DFT results

Compound & Space group & System & expt. & Functional & Remark & Highest Γ-point phonon frequency [cm-1] \\
\hline
Ba-Pd-Cu-Ga compound BaPdCuGa & R3m & - & - & r²SCAN & without LO-TO splitting & 202 \\
HfTiSi₂S₈ & I4̄m2 & -2.25% axial strain along [100] at fixed cross-section & - & r²SCAN & without LO-TO splitting & 619 \\
La-Au compound LaAu₅ & P6/mmm & - & - & PET-OMat-S (machine-learned potential) & without LO-TO splitting & 181 \\
titanium ruthenium germanide (TiRuGe) & P6̄m2 & - & - & GGA-PBEsol & without LO-TO splitting & 279 \\
SnSi3 & P-3m1 & - & - & r²SCAN & without LO-TO splitting & 480 \\
Mg₅Se₂Te₃ & I4̄m2 & ε_[001] = -1.6%, uniaxial & - & GGA-PBEsol & without LO-TO splitting & 293 \\
Ni4Zn3Al & I4/mmm & - & - & HSE & without LO-TO splitting & 324 \\
Ta-V compound Ta₅V & P4/mmm & ε_[110] = +3%, uniaxial & - & GGA-PBEsol & without LO-TO splitting & 210 \\
AgAl4 & R-3m & +1% uniaxial strain along [11-20] & - & r²SCAN & without LO-TO splitting & 343 \\
GaAl2B2N5 & Imm2 & - & - & optPBE-vdW & without LO-TO splitting & 964 \\
magnesium lead sulfide (MgPb₂S₃) & P3m1 & - & - & r²SCAN & without LO-TO splitting & 370 \\
CoNi5 & P4/mmm & -0.8% uniaxial strain along [110] & - & MEAM (force field) & without LO-TO splitting & 320 \\
magnesium niobium oxide (Mg₃Nb₂O₈) & R3̄m & keeping the Mg₃V₂O₈ lattice & - & r²SCAN & without LO-TO splitting & 911 \\
Ga₂AlBP₄ & R3m & ε_biax = -2.25% in the (112̄0) plane & - & GGA-PBEsol & without LO-TO splitting & 746 \\
α-quartz SiO₂ & P3₂21 & ε_biax = -2% in the (0001) plane & unstrained SiO2 (P3221): highest zone-centre phonon = 1157 cm⁻¹ (1.5 K, infrared reflectivity fit) & r²SCAN & without LO-TO splitting & 1160 \\
Mg₂SeTe & I4̄2d & ε_biax = +0.75% in the (100) plane & - & GGA-PBEsol & without LO-TO splitting & 300 \\